When AlB2-type vanadium diboride [#191] (+1.5% [0001]/[1-100] shear strain) is calculated with LDA, the wavenumber of the lowest-lying optical phonon at the Brillouin zone centre (negative if imaginary) is 483.8 1/cm. We ran HISS on tetragonal Ba2SeH2 [#139] (under biaxial strain of -1% in the (100) plane) and found that its cell volume per atom is 23.7 Å³/atom. We ran GGA-PBEsol on orthorhombic NbWAu2 [#47] (remark: without LO-TO splitting) and found that its highest-frequency Γ mode without LO–TO splitting is 198 1/cm. When CsCl-type cobalt monosilicide (under biaxial strain of -1.5% in the (001) plane) is calculated with LDA, the theoretical bandgap energy is 0.00 eV. When cubic CaZrO3 (calcium zirconium oxide) [#221] (fixed CaGeO3 cell) is calculated with HISS, the theoretical minimum vertical band gap is 5.784 eV. We ran r²SCAN on Ba3Sr3P3ICl2 [Cm] (-3.6% biaxial strain in the (001) plane, other dimensions held) (remark: without LO-TO splitting) and found that its highest-frequency Γ mode without LO–TO splitting is 271 1/cm. When monoclinic Sc2TaNbO8 [#3] is calculated with r²SCAN, the ⟨dNN⟩ (Sc site, 6-fold coordination) is 2.119 Å. When monoclinic InAlGa2O6 [#8] is calculated with SevenNet-0 (machine-learned potential), the polycrystalline transverse sound velocity is 3.238 km s⁻¹ and the Debye temperature from elastic wave velocities is 479.0 K. We ran GGA-PBEsol on monoclinic Ru3Co2Al5 [#10] and found that its density of states N(E) averaged over approximately EF ± 0.2 eV is 0.679 states/eV per atom, its polycrystalline shear modulus in the Voigt-Reuss-Hill approximation is 116.5 GPa, its Young's modulus (Voigt–Reuss–Hill average) is 294.2 GPa, its ν_VRH is 0.263, its polycrystalline longitudinal sound velocity is 6.996 km s⁻¹ and its polycrystalline transverse sound velocity is 3.969 km s⁻¹. When InAl2N3 [I-4m2] (at 10 GPa) is calculated with GGA-PBEsol, the cell volume per atom is 11.4 Å³/atom. We ran BLYP on tetragonal Ag2CdGeO4 [#82] and found that its density of states N(E) averaged over approximately EF ± 0.2 eV is 0.256 states/eV per atom. We ran r²SCAN on orthorhombic Sr2Ni2Si5Ge [#38] (under 4 GPa) and found that its cell volume per atom is 16.7 Å³/atom. We ran r²SCAN on hexagonal GaSn [#187] (remark: doubtful) and found that its ⟨vF⟩ is 13.37 10⁵ m/s. We ran MACE-MPA-0 (machine-learned potential) on monoclinic Pb2Sn2HgS5 [#8] (under biaxial strain of -0.75% in the (010) plane) (remark: without LO-TO splitting) and found that its highest-frequency Γ mode without LO–TO splitting is 342 1/cm. We ran GGA-PBEsol on Cs2AuCdI [P4/nmm] (at 6 GPa) and found that its cell volume per atom is 31.2 Å³/atom. When CdBe3SeTe3 [Amm2] is calculated with PET-OMat-S+D3(BJ) (machine-learned potential) (remark: without LO-TO splitting), the highest-frequency Γ mode without LO–TO splitting is 515 1/cm. We ran TM on monoclinic MgZnO2 [#12] and found that its theoretical minimum vertical band gap is 2.464 eV. Measurements on MgZnO2 (alloy, P63mc) find a band gap of 4.5 eV (film). When monoclinic Cs2Na3LiP2 [#6] is calculated with GGA-PBEsol, the hole eff. mass (directional harmonic avg.) is 1.084 m_e, the polycrystalline shear modulus in the Voigt-Reuss-Hill approximation is 6.92 GPa, the Young's modulus (Voigt–Reuss–Hill average) is 18.24 GPa, the highest Gamma-point phonon wavenumber of the calculated cell is 303.8 1/cm, the ν_VRH is 0.318 and the polycrystalline longitudinal sound velocity is 3.017 km s⁻¹. We ran HSE on MoRu3Ge2 [P4/mmm] and found that its wavenumber of the lowest-lying optical phonon at the Brillouin zone centre (negative if imaginary) is 93.71 1/cm. When tetragonal Cu2ZnBr4 [#111] (under 3 GPa) is calculated with HSE, the theoretical minimum vertical band gap is 2.853 eV. We ran r2SCAN+SOC on orthorhombic Ag3Sb [#59] (+2.25% biaxial strain parallel to (010), zero out-of-plane strain) and found that its density of states N(E) averaged over approximately EF ± 0.2 eV is 0.192 states/eV per atom, its strain energy is 10.24 meV atom⁻¹ and its mean biaxial stress (tension positive) is 3.515 GPa. We ran optB88-vdW on RbLi2PBr6 [R-3] and found that its Debye temperature from elastic wave velocities is 174.1 K. We ran r²SCAN on monoclinic K3MgCuBiO6 [#5] and found that its theoretical bandgap energy is 0.95 eV. When tetragonal Zr3Cu2 [#139] is calculated with r2SCAN+SOC, the formation energy per atom is -0.09 eV/atom. When trigonal La3Ag2Al [#164] is calculated with GGA-PBEsol, the formation energy per atom is -0.26 eV/atom. We ran r²SCAN on SiC3N4 [Pm] and found that its mass per unit volume is 3.348 g/cm³, its average nearest-neighbor distance is 1.489 Å, its a-axis length is 4.139 Å, its length of lattice vector b is 2.486 Å, its c-axis length is 5.793 Å and its interaxial angle β in the conventional cell is 90.31 degrees. When BeZnTe2 [R3m] (-1.2% biaxial strain in the (0001) plane) is calculated with PBEsol on HSE06 bands with spin–orbit coupling, the direction-averaged μe at 300 K is 216.4 cm² V⁻¹ s⁻¹, the electron mobility at 300 K averaged over directions in the strained plane is 168.4 cm² V⁻¹ s⁻¹, the mobility of electrons along the normal to the strained plane at T = 300 K is 312.5 cm² V⁻¹ s⁻¹, the μh (300 K, directional average) is 357.8 cm² V⁻¹ s⁻¹, the mean in-plane hole mobility at 300 K (plane of strain) is 464.6 cm² V⁻¹ s⁻¹ and the mobility of holes along the normal to the strained plane at T = 300 K is 144.4 cm² V⁻¹ s⁻¹. When rhombohedral Li4BaSb2 [#166] is calculated with PET-OMAD-S (machine-learned potential) (remark: doubtful), the lattice thermal conductivity at 300 K, averaged over x, y and z is 2.621 W/m-K, the κ_lat ⊥ c at 300 K is 2.940 W/m-K, the c-axis component of the lattice thermal conductivity tensor at 300 K is 1.985 W/m-K and the Tr(κL)/3 at 300 K with zero isotopic mass variance is 2.646 W/m-K. When monoclinic Sr2ThLi2S5 [#12] is calculated with GGA-PBEsol, the cell volume per atom is 22.5 Å³/atom. When Y2CuAgSn [Amm2] is calculated with r²SCAN, the theoretical bandgap energy is 0.00 eV. We ran GGA-PBEsol on Sr2CuZnN [P4/mmm] and found that its cell volume per atom is 21.0 Å³/atom. We ran optPBE-vdW on W3TiV2C6 [P3m1] and found that its density of states N(E) averaged over approximately EF ± 0.4 eV is 0.520 states/eV per atom.